Computed values

PBEsol run on intermetallic Zr5Cr (space group P4/mmm) (remark: without LO-TO splitting) finished: highest Γ-point phonon frequency = 195 1/cm
PBEsol run on Zr6Al3CN2 (space group C2/m) (remark: without LO-TO splitting) finished: highest Γ-point phonon frequency = 607 1/cm
r²SCAN run on CaFePtSi2 (calcium iron platinum silicide) (space group I-4m2) (remark: without LO-TO splitting) finished: highest Γ-point phonon frequency = 411 1/cm
r²SCAN run on Ba4Te3Se (space group Pm-3m), keeping the Ba4PoTe3 lattice (remark: without LO-TO splitting) finished: highest Γ-point phonon frequency = 96 1/cm
HSE06 run on Na3PO4 (space group I-42m) (remark: without LO-TO splitting) finished: highest Γ-point phonon frequency = 1020 1/cm
PBEsol run on HgV2O6 (space group C2/m) (remark: without LO-TO splitting) finished: highest Γ-point phonon frequency = 964 1/cm
HSE06 run on rock-salt TiC (space group Fm-3m), +1.5% uniaxial strain along [110] (remark: without LO-TO splitting) finished: highest Γ-point phonon frequency = 531 1/cm
PBEsol run on LiZrIrNi (space group F-43m) (remark: without LO-TO splitting) finished: highest Γ-point phonon frequency = 417 1/cm
PBEsol run on intermetallic Ir2RhAl3 (space group Cmmm) (remark: without LO-TO splitting) finished: highest Γ-point phonon frequency = 365 1/cm
MACE-MPA-0 (machine-learned potential) run on LuZnPO (space group R-3m) (remark: without LO-TO splitting) finished: highest Γ-point phonon frequency = 468 1/cm
MACE-MPA-0 (machine-learned potential) run on HfNi2Si2 (space group I4/mmm) (remark: without LO-TO splitting) finished: highest Γ-point phonon frequency = 481 1/cm
r²SCAN run on Sc6WO12 (scandium tungsten oxide) (space group R-3), +3.6% [1-100]/[0001] shear strain (remark: without LO-TO splitting) finished: highest Γ-point phonon frequency = 842 1/cm
PBEsol run on spinel CdAl2O4 (space group Fd-3m), +3% [110]/[001] shear strain (remark: without LO-TO splitting) finished: highest Γ-point phonon frequency = 760 1/cm
PBEsol run on Sm2SbO2 (space group I4/mmm) (remark: without LO-TO splitting) finished: highest Γ-point phonon frequency = 474 1/cm
PBEsol run on ScIrRhGa (space group F-43m), on the lattice of ScIrCoGa (remark: without LO-TO splitting) finished: highest Γ-point phonon frequency = 304 1/cm
PBEsol+D3(BJ) run on Sr6SnPbNF (space group F-43m) (remark: without LO-TO splitting) finished: highest Γ-point phonon frequency = 405 1/cm
PBEsol run on BaTiMnP2O (space group Pmmm) (remark: without LO-TO splitting) finished: highest Γ-point phonon frequency = 539 1/cm
r2SCAN+D3(BJ) run on HfTa2Pt2S10 (hafnium tantalum platinum sulfide) (space group C2/m), under biaxial strain of -1.5% in the (100) plane (remark: without LO-TO splitting) finished: highest Γ-point phonon frequency = 380 1/cm
PBEsol run on GaAl5P5As (space group Cm), under biaxial strain of -1% in the (001) plane (remark: without LO-TO splitting) finished: highest Γ-point phonon frequency = 445 1/cm
CHGNet 0.3.0 (machine-learned potential) run on CaAlGa3O7 (calcium aluminum gallium oxide) (space group P1) (remark: without LO-TO splitting) finished: highest Γ-point phonon frequency = 794 1/cm
r²SCAN run on 4H-Ge (space group P6_3/mmc), (11-20) biaxial strain, ε∥ = +3.6%, ε⊥ = 0 (remark: without LO-TO splitting) finished: highest Γ-point phonon frequency = 277 1/cm; vs measured: Ge (Fd-3m): highest zone-centre phonon = 300 cm⁻¹ (at room temperature, by Raman spectroscopy, on intrinsic Ge)
HSE06 run on MgHg3S4 (magnesium mercury sulfide) (space group P-43m) (remark: without LO-TO splitting) finished: highest Γ-point phonon frequency = 324 1/cm
LDA run on W3Se2Te4 (space group P-6m2), uniaxial [0001] strain of -2.4% (remark: without LO-TO splitting) finished: highest Γ-point phonon frequency = 295 1/cm
PET-OMat-S (machine-learned potential) run on Al2SbAs (space group P4/mmm), uniaxial [110] strain of -1.2% (remark: without LO-TO splitting) finished: highest Γ-point phonon frequency = 269 1/cm